DFT results

At the PET-OMAD-S+D3(BJ) (machine-learned potential) level, C₈H₁₈N₄O₆ (#14) shows a volume of 8 Å³/atom. In the lab, it shows a volume of 9.10 Å³/atom (300 K, diffraction).

According to HSE, UPTe (#129) (remark: doubtful: it relaxed to a cell whose proportions differ from the given one's by over 8%) has a volume of 24 Å³/atom. In experiments on UPTe (I4/mmm), the volume is 23.85 Å³/atom (diffraction).

At the r²SCAN level, GdCoAl₅ (#123) shows a volume of 17 Å³/atom.

At the r²SCAN+rVV10 level, NiPtBi₃ (#11) (under an applied pressure of 4 GPa) shows a volume of 22 Å³/atom.

According to r²SCAN, Zr3N (P6322) has a volume of 18 Å³/atom.

At the r²SCAN level, Mn₂RuC₆N₆ (#162) shows a volume of 14 Å³/atom.

According to MACE-MPA-0 (machine-learned potential), Ba₂CuFeO₃S (#129) (under biaxial strain of -1.2% in the (100) plane) has a volume of 17 Å³/atom.

At the r²SCAN level, Sc4ZrS (C2/c) (at 1 GPa) shows a volume of 23 Å³/atom.

At the GGA-PBEsol level, CsScZnF₆ (#149) shows a volume of 18 Å³/atom.

According to HSE, Zr₄CuNi (#97) has a volume of 19 Å³/atom.

At the GGA-PBEsol level, Ga₆P₂NSb₃ (#156) shows a volume of 23 Å³/atom.

At the r²SCAN level, TaCrW₂C₃ (#160) shows a volume of 11 Å³/atom.

According to GGA-PBEsol, V₃WCN₂ (#44) has a volume of 10 Å³/atom.

At the mBEEF level, Ti3Rh (Cmcm) shows a volume of 15 Å³/atom.

According to PET-OMat-S (machine-learned potential), PdIn (#62) has a volume of 19 Å³/atom.

According to WC, TiFePt₂ (#139) has a volume of 14 Å³/atom.

According to CHGNet 0.3.0 (machine-learned potential), Ti₄Ir₂Co₄NiPtAl₄ (#121) (+2% uniaxial strain parallel to [001]) has a volume of 14 Å³/atom.

At the PET-MAD-S 1.6 (machine-learned potential) level, GeSi₅ (#156) shows a volume of 21 Å³/atom.

At the GGA-PBEsol level, CsTe (P-62m) (at 0.5 GPa) shows a volume of 49 Å³/atom.

At the GGA-PBEsol level, MnGe₃Te₄ (#166) shows a volume of 25 Å³/atom.

According to PET-OMAD-S (machine-learned potential), Pb2Pt2SSe3 (P4mm) has a volume of 22 Å³/atom.

At the PET-OMat-S (machine-learned potential) level, Al₈N₂P₄SbAs (#38) (-1.5% uniaxial strain parallel to [001]) shows a volume of 19 Å³/atom.

According to GFN1-xTB (tight binding), Ag₂ClI (#156) (+0.5% uniaxial strain parallel to [112̄0]) has a volume of 32 Å³/atom.

According to GGA-PBEsol, CoMnVS₄ (#8) (↑↑↓) has a volume of 13 Å³/atom.

At the GGA-PBEsol level, Ba₂IrInO₆ (#12) shows a volume of 14 Å³/atom. In experiments on Ba2IrInO6 (P-3m1), the volume is 14.56 Å³/atom (diffraction).

According to SCAN, NbO (#221) has a volume of 12 Å³/atom. Measurements on it find a volume of 12.44 Å³/atom (diffraction).

At the PET-OMat-S (machine-learned potential) level, Na₃K₃Zn₂NiO₆ (#157) shows a volume of 22 Å³/atom.

At the rigid-ion Morse (force field) level, tetragonal BaTiO3 (P4mm) (+2.4% uniaxial strain along [110]) (remark: doubtful) shows a volume of 13 Å³/atom. In experiments on unstrained BaTiO3 (P4mm), the volume is 12.81 Å³/atom (298 K, diffraction).

According to MACE-MPA-0 (machine-learned potential), LaSbO₄ (#88) has a volume of 15 Å³/atom.

According to GGA-PBEsol, Sr₂SnO₄ (#138) (+0.5% uniaxial strain parallel to [001]) has a volume of 15 Å³/atom.

At the r²SCAN level, La₂Pd (#166) (remark: doubtful: it relaxed to a cell whose proportions differ from the given one's by over 8%) shows a volume of 33 Å³/atom.

At the PET-OMAD-S (machine-learned potential) level, Ca₂Zn₅Al₂ (#123) shows a volume of 19 Å³/atom.